With GAM, we obtain for trigonal Cs2PbF6(11-20) (space group P-3m1) (12.8 Å thick) a calculated band gap of 3.70 eV.
With SevenNet-l3i5 (machine-learned potential), we obtain for Ta4GaGeC2 (space group P-6m2) a shear modulus (Hill average) of 76.13 GPa, a Young's modulus (Hill average) of 201.0 GPa, an elastic constant C11 of 268.5 GPa, an elastic constant C12 of 122.7 GPa, an elastic constant C13 of 153.3 GPa and an elastic constant C33 of 285.9 GPa.
In experiments on NaLiTe (Pnma), the volume is 25.07 Å³/atom (diffraction). With PET-MAD-S 1.6 (machine-learned potential), we obtain for orthorhombic NaLiTe (space group Pnma) a volume of 24.4 Å³/atom.
Calculations on Zr substituting for Au in Pd2Au (space group I4/mmm) (1 in 9) with r2SCAN yield a density of states within about 0.4 eV of the Fermi level of 0.913 states/eV per atom.